Computed values

r²SCAN predicts that Si4Ge3C in P-43m (biaxially strained by +3% in the (111) plane) has a near-Fermi-level density of states (DOS, window half-width ≈ 0.2 eV) of 0.047 states/eV per atom. PBE+D3(BJ) predicts that B4N3P in Imm2 has a cell volume per atom of 10.4 Å3/atom. LDA gives Ag3Cu3Al2 in Pm a formation energy of -0.10 eV/atom. MACE-MPA-0+D3(BJ) (machine-learned potential) predicts that Li3TaNb2O9 in Cm has a shear modulus (VRH average) of 26.73 GPa, a Hill-averaged Young's modulus of 75.41 GPa, a ν_H of 0.411, a v_L (polycrystal) of 6.163 km/s, a shear sound speed (polycrystalline) of 2.400 km/s and a θ_D from elastic constants of 347.4 K. PBE gives Li2Ag4ZnPb in R-3m (biaxially strained by -3.6% in the (0001) plane) an out-of-plane strain ε_⊥ for the (0001) orientation of 4.452 %. PBEsol predicts that In2GaSbAs2 in P3m1 (-1.6% uniaxial strain parallel to [0001]) has a mean transverse strain ε_trans of 0.422 %. PW91 gives fcc Na a cell volume per atom of 36.6 Å3/atom. In experiments on Na (Im-3m), the volume is 37.98 Å³/atom (78 K, diffraction). LDA gives WNbS2Se2 in P-6m2 (remark: doubtful: it includes the strain energy of another functional's geometry) a formation energy of -0.90 eV/atom. r²SCAN gives delta′-Ti2N (under biaxial strain of -1.5% in the (100) plane, other dimensions fixed) a near-Fermi-level density of states (DOS, window half-width ≈ 0.2 eV) of 0.422 states/eV per atom. PBEsol gives CeS in Fm-3m (on the lattice of LaS) (remark: doubtful) a near-Fermi-level density of states (DOS, window half-width ≈ 0.2 eV) of 3.145 states/eV per atom and a spin polarisation near the Fermi level of 63.31 %. PBE predicts that antifluorite Na2Se in Fm-3m has a static k value of 7.3. PBEsol+D3(BJ) predicts that Ca3CTe in Pm-3m (remark: without LO-TO splitting) has a highest Γ-point phonon frequency of 379 cm^-1. LDA (VWN) gives Zr in Fm-3m a near-Fermi-level density of states (DOS, window half-width ≈ 0.2 eV) of 1.536 states/eV per atom and a Fermi-surface average of v_F of 4.784 10⁵ m/s. PBEsol predicts that ScAlN2 in R-3m has a cell volume per atom of 9.7 Å3/atom. PBE predicts that MgCdS2 in R-3m (biaxially strained by +1.5% in the (0001) plane) has a direction-averaged hole mass m_h (harmonic mean) of 0.707 m0, a strain energy per atom of 3.420 meV atom⁻¹ and an average in-plane normal stress (+ tensile, − compressive) of 2.012 GPa. PBE+D3(BJ) gives Sb4S3Te3 in C2/m a lowest zone-centre optic mode frequency (negative when imaginary) of -32.28 cm^-1.